Calculated properties

crystal; space group; case; theory; mean atomic volume [Å³/atom]; experimental value
orthorhombic MgSc3O; #63; -; DFT (r2SCAN); 18.5; -
hexagonal BaGe3O4; #190; (10-10) in-plane biaxial strain of +2.4%; DFT (r2SCAN); 17.4; -
γ-GaSe; R3m; -; r²SCAN+D3(BJ); 24.5; GaSe (P63/mmc): volume 24.13 Å³/atom (diffraction)
orthorhombic carbon diselenide; #64; -; r²SCAN+rVV10; 28.3; -
monoclinic V2Se3; #12; +1.6% uniaxial deformation along [010]; rVV10; 20.4; -
tetragonal CaLiGa3; #119; -; hybrid DFT (HSE06); 19.7; -
rhombohedral CoPtCu5; #160; (0001) in-plane biaxial strain of +1.2%; DFT-PBEsol; 12.1; -
rhombohedral Sn5STe4; #166; under 8 GPa; N12; 25.9; -
monoclinic C3H9ClSi; #11; -; HSE06+D3; 11.2; volume 11.72 Å³/atom (157 K, diffraction)
tetragonal yttrium dicarbide; -; +1% uniaxial deformation along [110]; DFT-PBEsol; 13.5; unstrained YC2 (I4/mmm): volume 13.95 Å³/atom (diffraction)
trigonal HfAlNbN3; #164; ordered P-3m1 structure with 0% unlike-atom pairs; DFT (r2SCAN); 10.3; -
PtCoO2; R-3m; -3% uniaxial strain along [1-100]; DFT-PBEsol; 10.0; -
SrMg2Hg2; I4/mmm; +1.6% biaxial strain in the (100) plane; DFT (r2SCAN); 26.4; -
tetragonal Fe5Co2Pd; #119; (001) in-plane biaxial strain of +1%; EAM (force field); 11.9; -
triclinic C20H16Br2; #2; (001) in-plane biaxial strain of +1.6%; HSE06+D3; 10.9; unstrained C20H16Br2 (P-1): volume 10.60 Å³/atom (133 K, diffraction)
rhombohedral CsNa2As; #160; -; DFT (r2SCAN); 37.1; -